CaSrZr2O6 (P4/mmm) | MACE-MPA-0 (machine-learned potential) | formation energy from the elements: -3.29 eV atom⁻¹
Sc3YGa2N6 (Cm, no. 8), in the unit cell of Sc3YAl2N6 | PBE | computed VBM–CBM gap: 1.84 eV
beta-In2Se3 (R-3m, no. 166) | PBE+D3(BJ) | mean atomic volume: 24.8 Å³/atom; vs experiment: volume = 27.85 Å³/atom (diffraction)
ReMoO6 (P4/mmm, no. 123), under 7.5 GPa pressure | optB88-vdW | mean atomic volume: 13.3 Å³/atom
WSiC2 (P6_3mc, no. 186), ε_[0001] = -4.5%, uniaxial | MACE-MPA-0 (machine-learned potential) | strain energy per atom: 10.59 meV/atom | uniaxial normal stress (compression negative): -6.053 GPa
Ta2Si4C3Ge3 (P3m1, no. 156) | optB88-vdW | formation energy from the elements: 0.17 eV atom⁻¹
SnWO5 (Pm, no. 6) | PBE (remark: doubtful) | electron band mass: 0.53 m_e
ScVAs2Br2 (Pm), +0.5% uniaxial strain along [010] | PBE+D3(BJ) | largest Sc–ligand distance in the first coordination shell: 2.702 Å
Nb2SnMoS8, two-dimensional crystal, εxx = +3.2%, other strain components zero, x ∥ shortest lattice vector | PET-OMat-S (machine-learned potential) | strain energy per atom: 7.427 meV/atom | in-plane uniaxial stress (+ tensile, − compressive): 2.225 N/m
In2GaAlS6 (P-6m2, no. 187) | PBE+D3 | mean atomic volume: 21.2 Å³/atom
PbHgSeTe (R3m, no. 160) | revTPSS | electron band mass: 0.08 m_e
Pb2AlNbO6 (P4/mmm), +0.5% biaxial strain in the (001) plane | PET-OMAD-S+D3(BJ) (machine-learned potential) | mean atomic volume: 12.0 Å³/atom